Calculated properties

Task: estimate the DFT-PBEsol result for WMoS4 (P-6m2) (remark: doubtful: it includes the strain energy of another functional's geometry).
Answer: enthalpy of formation -1.02 eV atom⁻¹

Task: estimate the DFT (LDA) result for B<sub>2</sub>CS (P3m1) (remark: doubtful: it relaxed to a cell whose proportions differ from the given one's by over 8%).
Answer: enthalpy of formation -0.12 eV atom⁻¹

Q: What does PBE+U give for VReO4 (Cmcm)?
A: The enthalpy of formation is -2.23 eV atom⁻¹.

Task: estimate the DFT-PBE result for Ge<sub>4</sub>C (C2/m).
Answer: enthalpy of formation 0.37 eV atom⁻¹

Q: What does SevenNet-0 (machine-learned potential) give for GeSb<sub>2</sub>STe<sub>3</sub> (Imm2)?
A: The enthalpy of formation is -0.03 eV atom⁻¹.

Q: What does DFT-PBEsol give for Y<sub>2</sub>NiO<sub>4</sub> (I4/mmm)?
A: The enthalpy of formation is -2.82 eV atom⁻¹.

In experiments on Pt2Si (I4/mmm), the formation enthalpy is -213.4 kJ/mol.
Q: What does DFT-r2SCAN give for α-diplatinum silicide?
A: The enthalpy of formation is -0.77 eV atom⁻¹.

Q: What does PET-OMat-S (machine-learned potential) give for Fe<sub>13</sub>Ni<sub>3</sub> (P4/mmm)?
A: The enthalpy of formation is 0.02 eV atom⁻¹.

Task: estimate the PBEsol+D3(BJ) result for SbGaSeTe2 (R3m) (remark: doubtful: it includes the strain energy of another functional's geometry).
Answer: enthalpy of formation -0.20 eV atom⁻¹

Task: estimate the DFT-PBE result for ScAlN<sub>2</sub> (P3m1).
Answer: enthalpy of formation -1.49 eV atom⁻¹

Q: What does DFT-PBE give for SnGe<sub>2</sub> (I4/mmm)?
A: The enthalpy of formation is 0.23 eV atom⁻¹.

Task: estimate the DFT-PBE result for Hg2SSe (P3m1).
Answer: enthalpy of formation -0.16 eV atom⁻¹

Task: estimate the DFT-PBEsol result for pyrochlore In<sub>2</sub>Mn<sub>2</sub>O<sub>7</sub> (ferromagnetic).
Answer: enthalpy of formation -1.74 eV atom⁻¹

Q: What does DFT-r2SCAN give for SnSi<sub>4</sub>C<sub>5</sub> (P3m1)?
A: The enthalpy of formation is -0.02 eV atom⁻¹.

Q: What does MACE-MPA-0 (machine-learned potential) give for CdZnTe2 (R3m)?
A: The enthalpy of formation is -0.48 eV atom⁻¹.

Q: What does DFT (LDA) give for FeCoPtNi (Pmmm) (remark: doubtful: it includes the strain energy of another functional's geometry)?
A: The enthalpy of formation is -0.09 eV atom⁻¹.

Task: estimate the MACE-MPA-0 (machine-learned potential) result for Cd<sub>4</sub>GeSiO<sub>8</sub> (I-4).
Answer: enthalpy of formation -1.73 eV atom⁻¹

Experiment gives TiCu (P4/nmm) a formation enthalpy of -22.25 kJ/mol (calorimetry).
Q: What does DFT-PBEsol give for TiCu (P-6m2)?
A: The enthalpy of formation is 0.10 eV atom⁻¹.

Q: What does PBE+U give for K<sub>2</sub>MnSi<sub>3</sub>O<sub>9</sub> (R3)?
A: The enthalpy of formation is -2.79 eV atom⁻¹.

Task: estimate the DFT-r2SCAN result for MgSnO<sub>2</sub> (P4mm) (remark: doubtful: it includes the strain energy of another functional's geometry).
Answer: enthalpy of formation -1.93 eV atom⁻¹

Q: What does DFT-r2SCAN give for TiCrSb<sub>2</sub> (P-3m1) (remark: doubtful: it includes the strain energy of another functional's geometry)?
A: The enthalpy of formation is -0.32 eV atom⁻¹.

Measurements on GaN (P63mc) find a formation enthalpy of -160 kJ/mol.
Task: estimate the DFT (LDA) result for zinc-blende GaN (F-43m).
Answer: enthalpy of formation -0.80 eV atom⁻¹

In experiments on TiFeO3 (ilmenite, R-3), the formation enthalpy is -2.5633 eV/atom (298 K).
Task: estimate the DFT-PBE result for TiFeO<sub>3</sub> (R3c) (remark: doubtful: it includes the strain energy of another functional's geometry).
Answer: enthalpy of formation -2.19 eV atom⁻¹

Q: What does DFT-PBEsol give for Ni<sub>3</sub>Fe<sub>3</sub>Sn<sub>2</sub> (P-6m2)?
A: The enthalpy of formation is -0.07 eV atom⁻¹.